compound; symmetry; system; method; remark; result; experimental value
M-yttrium orthotantalate; -; manganese replacing tantalum (Mn_Ta), sublattice concentration 1/4; evGW0@r2SCAN; -; "calculated widest gap near the Fermi level 3.531 eV; calculated gap between filled and empty levels 3.531 eV"; undoped YTaO4 (C2/c): band gap = 5.0 eV (transmittance)
Lu₂Si₂O₇ (lutetium disilicate); C2/m; hafnium replacing lutetium (Hf_Lu), sublattice concentration 1/6; DD-r2SCANH; -; "calculated widest gap near the Fermi level 5.582 eV; calculated gap between filled and empty levels 2.464 eV; net spin moment of the cell 1 μB"; undoped Lu2Si2O7 (C2/m): optical gap = 7.15 eV (10 K, exciton peak in synchrotron VUV luminescence excitation)
InPbCsCl₆; P312; tin replacing indium (Sn_In), x_Sn = 16.7%; hybrid DFT (HSE06); -; "calculated widest gap near the Fermi level 1.801 eV; calculated gap between filled and empty levels 1.071 eV; net spin moment of the cell 1 μB; largest spin moment on one atom 0.312 μB"; -
TiHf2NbO8; Cmmm; neutral O vacancy (next to 2 Hf and 1 Nb), 24-atom cell; AM05; doubtful: the cell's symmetry or starting geometry may have kept it from a lower structure; "calculated widest gap near the Fermi level 1.744 eV; calculated gap between filled and empty levels 0.000 eV"; -